DFT results

1. Li2La3Ga2Ge3O5 (space group R-3m): Meep, on r²SCAN wire-grid extinction ratio at 365 nm 25.1 dB, wire-grid transmittance at 365 nm 66 %
2. Ni5Ge3 (space group P-62m): r²SCAN density 8.65 g/cm³, energy above competing phases 37 meV/atom, cohesive energy 4.60 eV/atom, states at Fermi level 0.55 per eV per atom
3. K2HfO3 (space group Cmc21): r²SCAN0 volume 21 Å³ per atom
4. alpha-lead tin fluoride: HSE calculated least direct gap 4.38 eV [experimental value: PbSnF4 (fluorite, Fm-3m): band gap 3.5 eV (quenched to room temperature)]
5. MgHf3S6 (space group C2/m): r²SCAN+rVV10 least plasma energy over polarisations 1.90 eV, ratio of the second-greatest to the greatest of the three principal plasma energies 0.99, share of sunlight that a flat surface absorbs 62 %, transmittance of daylight through a film 10 nm thick 89 %, plasmonic quality −ε1/ε2 at 633 nm 0.00, reflectance at 633 nm 10 %
6. PbSb2Te4 (space group R-3m): HSE06+D3 net moment 0.0 μB per atom
7. SnGe4Se5 (space group Pnma): r²SCAN+rVV10 bulk modulus 30 GPa
8. B3O2F5 (space group P2_1/c): r²SCAN bulk modulus 20 GPa
9. CuCdBeGaTe4 (space group I-4): r²SCAN+rVV10 density 5.81 g/cm³, energy above competing phases 18 meV/atom, cohesive energy 3.19 eV/atom
10. In3AlP4 (space group P-43m): B3LYP calculated least direct gap 1.98 eV, calculated band gap with spin-orbit coupling 1.94 eV, density 4.09 g/cm³, energy above competing phases 15 meV/atom [experimental value: In3AlP4 (alloy, P63mc): band gap 2.05 eV (nanostructure, 300 K, cathodoluminescence)]
11. V2Os6C (space group P-3m1): r²SCAN bulk modulus 375 GPa
12. Sr3La2Al2O7(O2)2 (space group C2/c): r²SCAN shear modulus 65 GPa, Young's modulus 167 GPa
13. TlLaS2 (space group R-3m): r²SCANh energy of formation -1.8 eV per atom
14. CaSc4Se4I2 (space group P-3m1): r²SCAN+rVV10 bulk modulus 45 GPa
15. ZrNb2ON4 (space group Cmc21): SCAN net moment 0.0 μB per atom
16. Li2Ba4SrGa2P4H2S2 (space group Pm): r²SCAN with the gap of HSE06, with independent particles film's extinction coefficient k at 248 nm 1.57, film's refractive index n at 248 nm 2.55